Computed values

Q: What does PET-OMAD-S (machine-learned potential) give for GeBi4Te7 [P-3m1] (remark: doubtful: it includes the strain energy of another functional's geometry)?
A: The E_f is -0.20 eV atom⁻¹.
In experiments on it, the formation enthalpy is -191 kJ/mol (quantitative DTA).

Q: What does MACE-MPA-0 (machine-learned potential) give for CaCO3 [Pnma]?
A: The volume per atom is 12.8 Å³/atom.
As measured, it has a volume of 12.52 Å³/atom (diffraction).

Task: estimate the DFT (PBEsol) result for InGaAsSb [Cm] (+2% biaxial strain in the (010) plane).
Answer: volume per atom 29.5 Å³/atom

Task: estimate the DFT (PBEsol) result for Ba3Pb3Nb4S16 [C2/m].
Answer: effective mass of electrons 0.83 m_e

Q: What does DFT-LDA give for a two-dimensional (2D) nanosheet of W2Se3Te (remark: doubtful)?
A: The valence band maximum below the vacuum level is 5.45 eV.

Task: estimate the DFT-LDA result for TiWN2 [Pmm2].
Answer: E_f -1.47 eV atom⁻¹

Task: estimate the DFT (PBEsol) result for BaNi2As2 [C2/m] (+1.6% biaxial strain in the (001) plane, other dimensions held).
Answer: average nearest-neighbour interatomic distance 2.533 Å, shortest Ni–neighbor distance in the first coordination shell 2.319 Å and distance from Ni to its farthest first-shell neighbor 2.380 Å

Q: What does DFT (PBE) give for NbWAl10 [P312] (-0.75% biaxial strain in the (0001) plane)?
A: The volume per atom is 15.7 Å³/atom.

Task: estimate the r2SCAN meta-GGA result for Mg3CuS4 [P-6m2].
Answer: magnetic moment per atom 0.12 μ_B/atom

Task: estimate the PET-OMat-S (machine-learned potential) result for Ga3AgSn [R3m] (remark: doubtful: it relaxed to a cell whose proportions differ from the given one's by over 8%).
Answer: bulk modulus B_0 49 GPa

Task: estimate the SCAN result for Hf2NbTi3C6 [C2/m] (-2.4% biaxial strain in the (001) plane).
Answer: calculated E_gap 0.00 eV

Task: estimate the DFT (PBEsol) result for Nb3CS2 [P-3m1].
Answer: density of states N(E) averaged over approximately E_F ± 0.4 eV 0.712 states/eV per atom

Task: estimate the DFT (PBE) result for Cs2Zn3N2Se [P6/mmm] (on the lattice of Cs2Zn3N2S).
Answer: average nearest-neighbour interatomic distance 2.484 Å and avg. NN distance at the Se site (6 neighbors) 3.632 Å

Task: estimate the PET-OMat-S (machine-learned potential) result for SnSi2Ge3 [Cm] (Cm order).
Answer: Hill-averaged shear modulus G_H 41.13 GPa, Young's modulus (Voigt–Reuss–Hill average) 100.4 GPa, maximum zone-centre vibrational frequency of the computational cell 383.1 cm⁻¹ and energy relative to the Imm2 ordering 14.54 meV per atom

Q: What does DFT (PBE) give for HfSnO4 [Cmmm]?
A: The unit cell dimension a is 6.847 Å, the b-axis length is 6.897 Å, the cell parameter along the c axis is 3.223 Å, the calculated density is 7.882 g cm⁻³, the average nearest-neighbour interatomic distance is 2.093 Å and the shortest Sn–neighbor distance in the first coordination shell is 2.099 Å.

Q: What does DFT (PBE) give for Ga4AsSb3 [Amm2] (Amm2 order with 42% unlike pairs)?
A: The E_f is -0.18 eV atom⁻¹.